DFT results

A neutral H interstitial in ScInSiGeO7 in P1 (33-atom cell) was studied in DFT (PBE), where its calculated max. energy gap near EF equals 3.194 eV and its calculated energy separation between the highest filled and lowest empty states equals 0.000 eV.
Within DFT (PBE), a neutral vacant oxygen site (next to 3 Cd and 1 Zn) in Zn2CdO3 in P63mc (48-atom host supercell) is found to have a calculated max. energy gap near EF of 0.325 eV and a calculated energy separation between the highest filled and lowest empty states of 0.325 eV.
Within RPBE, a substitutional sodium impurity at the potassium site in RbKH2 in P4/mmm (substitution level 1/8) is found to have a calculated max. energy gap near EF of 2.763 eV and a calculated energy separation between the highest filled and lowest empty states of 2.763 eV.
Within HSE06 hybrid DFT, Ta2Br5Cl3 in Cm is found to have a calculated max. energy gap near EF of 1.870 eV and a calculated energy separation between the highest filled and lowest empty states of 1.870 eV.
Within PBE0@PBE, nitratine (NaNO3) in R-3c is found to have a calculated max. energy gap near EF of 6.062 eV and a calculated energy separation between the highest filled and lowest empty states of 6.062 eV.
A neutral vacant phosphorus site (site 2 of 5) in Al6P5As in P3m1 (36-atom host supercell) was studied in PBEsol0 (remark: doubtful), where its calculated max. energy gap near EF equals 0.720 eV and its net spin magnetic moment per cell equals 1 Bohr magnetons.
A substitutional oxygen impurity at the nitrogen site (site 8 of 8) in Ge3Si3N8 in Pm (with 12.5% oxygen) was studied in DFT (PBE), where its calculated max. energy gap near EF equals 1.099 eV and its calculated energy separation between the highest filled and lowest empty states equals 0.000 eV.
Within DFT (PBE), SnGaSrH in P3m1 is found to have a calculated max. energy gap near EF of 0.380 eV and a calculated energy separation between the highest filled and lowest empty states of 0.380 eV.
A neutral hydrogen interstitial defect in Ge3Si7 in P1 (30-atom host supercell) was studied in DFT-LDA, where its calculated max. energy gap near EF equals 0.428 eV and its calculated energy separation between the highest filled and lowest empty states equals 0.000 eV. Experimentally, Si0.70Ge0.30 (alloy, amorphous) has an optical gap of 1.5 eV (film, hydrogenated amorphous alloy).
Within r2SCAN meta-GGA, AlGaInAs3 in P3m1 is found to have a calculated max. energy gap near EF of 0.575 eV and a calculated energy separation between the highest filled and lowest empty states of 0.575 eV.
Within PBE+D3(BJ), Sb4SSe3I4 in Pm is found to have a calculated max. energy gap near EF of 1.292 eV and a calculated energy separation between the highest filled and lowest empty states of 1.292 eV.
A substitutional mercury impurity at the magnesium site (site 3 of 3) in Mg5Se2Te3 in C2/m (substitution level 1/15) was studied in HSE06 hybrid DFT, where its calculated max. energy gap near EF equals 0.621 eV and its calculated energy separation between the highest filled and lowest empty states equals 0.621 eV.
Within LAK, SnPb2Se3 in P-3m1 is found to have a calculated max. energy gap near EF of 0.585 eV and a calculated energy separation between the highest filled and lowest empty states of 0.585 eV. As measured, SnPb2Se3 (alloy, Fm-3m) has a band gap of 0.1 eV (film, doped, 2 K, infrared Landau-level magneto-spectroscopy).
Within DFT-LDA, a neutral vacant zinc site in Zn2SiO4-II (28-atom host supercell) is found to have a calculated max. energy gap near EF of 2.920 eV and a calculated energy separation between the highest filled and lowest empty states of 0.000 eV. As measured, undoped Zn2SiO4 (willemite, R-3) has a band gap of 5.4 eV.
A neutral Hf-on-Sn antisite in HfSnO4 in Cmmm (under +1.6% of biaxial strain in the (100) plane ({110} on the underlying tetragonal axes), 24-atom cell) was studied in PW91, where its calculated max. energy gap near EF equals 2.231 eV and its calculated energy separation between the highest filled and lowest empty states equals 2.231 eV.
Within DFT (PBEsol), a substitutional antimony impurity at the indium site (site 2 of 2) in Ga2InN3 in P3m1 (substitution level 1/6) is found to have a calculated max. energy gap near EF of 0.674 eV and a calculated energy separation between the highest filled and lowest empty states of 0.674 eV.
LiH2OBr in Cmcm was studied in PW91, where its calculated max. energy gap near EF equals 4.679 eV and its calculated energy separation between the highest filled and lowest empty states equals 4.679 eV.
A neutral titanium interstitial in benitoite-type TiBaSi3O9 (28-atom host supercell) was studied in r2SCANh, where its calculated max. energy gap near EF equals 2.923 eV, its calculated energy separation between the highest filled and lowest empty states equals 0.633 eV, its net spin magnetic moment per cell equals 4 Bohr magnetons and its maximum spin magnetic moment on a single atom equals 2.259 Bohr magnetons.
Within DFT (PBEsol), a substitutional fluorine impurity at the oxygen site (next to 6 Mg) in Zn2Mg3O5 in R-3m (with 6.67% fluorine) is found to have a calculated max. energy gap near EF of 1.898 eV and a calculated energy separation between the highest filled and lowest empty states of 0.000 eV.
Within TPSS, a neutral hafnium-on-titanium antisite defect (site 2 of 2) in Ti2ZrHfSe8 in Pm (24-atom host supercell) is found to have a calculated max. energy gap near EF of 0.438 eV and a calculated energy separation between the highest filled and lowest empty states of 0.438 eV.
Within mBJ, a neutral vacant selenium site in K2Se in I4/mmm ((001)-oriented, in-plane biaxial strain of +1.5%, supercell size 24 atoms) is found to have a calculated max. energy gap near EF of 2.548 eV and a calculated energy separation between the highest filled and lowest empty states of 1.705 eV.
GeSn3O8 in Immm was studied in HSE06@PBE, where its calculated max. energy gap near EF equals 2.790 eV and its calculated energy separation between the highest filled and lowest empty states equals 2.790 eV.
Within HSE06 hybrid DFT, RbSO2F in P21/m is found to have a calculated max. energy gap near EF of 5.768 eV and a calculated energy separation between the highest filled and lowest empty states of 5.768 eV.
Within DFT-LDA, a neutral vacant oxygen site (site 2 of 6) in ZrHf3O8 in Pmm2 (24-atom host supercell) is found to have a calculated max. energy gap near EF of 2.447 eV and a calculated energy separation between the highest filled and lowest empty states of 1.036 eV.
zincblende AlAs in F-43m was studied in HSE06@PBE, where its calculated max. energy gap near EF equals 2.132 eV and its calculated energy separation between the highest filled and lowest empty states equals 2.132 eV. In experiments on AlAs (F-43m), the band gap is 2.16 eV (approximate).
SiCO4 in C2221 was studied in HSE06@PBE, where its calculated max. energy gap near EF equals 8.383 eV and its calculated energy separation between the highest filled and lowest empty states equals 8.383 eV.
Within vdW-DF-cx, Ge2SeTe in Cm (-1% biaxial strain in the (010) plane ({11-20} of the parent hexagonal lattice)) is found to have a calculated max. energy gap near EF of 0.313 eV and a calculated energy separation between the highest filled and lowest empty states of 0.313 eV.
A substitutional magnesium impurity at the silver site in Ag3LiCl4 in P-43m (with 8.33% magnesium) was studied in DFT (PBE), where its calculated max. energy gap near EF equals 1.847 eV and its calculated energy separation between the highest filled and lowest empty states equals 0.000 eV.
Al2GaSb3 in P3m1 was studied in DFT-LDA, where its calculated max. energy gap near EF equals 0.373 eV and its calculated energy separation between the highest filled and lowest empty states equals 0.373 eV.
Within DFT (PBE), a neutral vacant nitrogen site (site 5 of 6) in In2Sc3YN6 in Pmm2 (24-atom host supercell) is found to have a calculated max. energy gap near EF of 0.480 eV and a calculated energy separation between the highest filled and lowest empty states of 0.000 eV.
A substitutional antimony impurity at the cadmium site in a sheet of CdCl2 (with 14.3% antimony) was studied in HSE06@PBE, where its calculated max. energy gap near EF equals 3.161 eV, its calculated energy separation between the highest filled and lowest empty states equals 1.557 eV, its net spin magnetic moment per cell equals 1 Bohr magnetons and its maximum spin magnetic moment on a single atom equals 0.325 Bohr magnetons.
Within PBE0, Al5InN6 in P3m1 is found to have a calculated max. energy gap near EF of 3.472 eV and a calculated energy separation between the highest filled and lowest empty states of 3.472 eV.